DFT results

| crystal | symmetry | case | theory | remark | result | expt. |
|---|---|---|---|---|---|---|
| Zr2GeTe | P63/mmc | - | r²SCAN | - | net moment 0.0 μB/atom | - |
| ZnMg2Te3 | Cmc21 | - | r2SCAN+rVV10 | - | volume 32 Å³/atom | - |
| Al3NiHf2(11-23) surface | R-3m | - | r²SCAN | - | work function 4.1 eV | - |
| Ga6Fe6Zr | Immm | - | the RPA on formation and cohesion (on r2SCAN's orbitals) | from hcp Zr | formation energy by the RPA -0.324 eV per atom | - |
| Ti5P3 | P63/mcm | - | r²SCAN | the magnetic order is undecided | net moment 0.1 μB/atom | - |
| AgAlTe2 | I-42d | - | r2SCAN+rVV10 | - | volume 30 Å³/atom | volume 29.31 Å³/atom (diffraction) |
| Li2C6H4O8S2·4H2O | P-1 | - | diffusion Monte Carlo on cohesion (with LDA's fixed nodes, against r2SCAN+rVV10) | - | correction by diffusion Monte Carlo to the cohesive energy -0.06 eV per atom | - |
| BiTi3 | Cmcm | no spin | r²SCAN | - | energy of formation -0.1 eV/atom | - |
| TaTiSi | Fmmm | - | r²SCAN | - | calculated band gap 0.0 eV | - |
| cubic GaP | - | - | AFQMC on cohesion (with the RPA's size correction) | - | cohesive energy by AFQMC 3.76 eV per atom; share of the cohesive energy that comes from correlation 45.7 % | cohesive energy 3.56 eV per atom (bulk 3D crystal) |
| K2S2 | P-62m | - | diffusion Monte Carlo on cohesion (with LDA's fixed nodes, against r2SCAN+rVV10) | - | correction by diffusion Monte Carlo to the cohesive energy -0.12 eV per atom | - |
| BeMgSi2P4 | I-4 | - | LAK | - | energy of formation -0.4 eV/atom | - |
| hausmannite (Mn3O4) | - | - | PBEsol+DMFT at 600 K, paramagnetic | - | largest instantaneous local moment along one axis by DMFT 4.83 μB; paramagnet's largest lasting local moment along one axis by DMFT 4.81 μB; gap of the paramagnet by DMFT 2.36 eV | - |
| VAl2O5 | Cmcm | - | HSE06 | - | calculated band gap 2.2 eV | - |
| chalcopyrite MgSiP2 | I-42d | - | r2SCAN+rVV10 | - | net moment 0.0 μB/atom | - |
| Ga2SiTe | I-42d | - | HSE06 | - | calculated band gap 1.4 eV | - |
| SnRhTa | F-43m | - | r²SCAN | - | net moment 0.0 μB/atom | - |
| Cu2UAs2 | P-3m1 | - | r²SCAN | - | energy of formation -0.6 eV/atom | - |
| Cs2Al2Sb2O7 | P-3m1 | - | HSE06 | - | calculated least direct gap 4.82 eV | - |
| NiCoSi | Pnma | - | PBEsol+DMFT at 600 K with a fixed double counting, paramagnetic | - | paramagnet's gap by DMFT 0.0 eV; mass enhancement by DMFT 1.53; electronic heat capacity coefficient γ by DMFT, per formula unit 9.5 mJ/(mol K²); largest instantaneous local moment along one axis by DMFT 1.40 μB; paramagnet's largest lasting local moment along one axis by DMFT 0.30 μB | - |
| Fe5Si2B | I4/mcm | - | r²SCAN | - | volume 10 Å³/atom | - |
| Ni8Fe | I4/mmm | - | PBEsol+DMFT at 600 K with a fixed double counting | - | magnetic ions' share of the states at the poorer edge of the gap by DMFT, taken as 0 if there is no gap or a wide band sets it 0.00 %; mean lasting moment of the Fe atoms by DMFT 2.53 μB | - |
| Sr7Hf(BO3)6 | R-3 | - | r²SCAN | - | density 4.48 g/cm³; energy above competing phases -2 meV/atom; cohesive energy 6.48 eV/atom | - |
| Rh4Si3As | Pm | - | r2SCAN+rVV10 | - | net moment 0.0 μB/atom | - |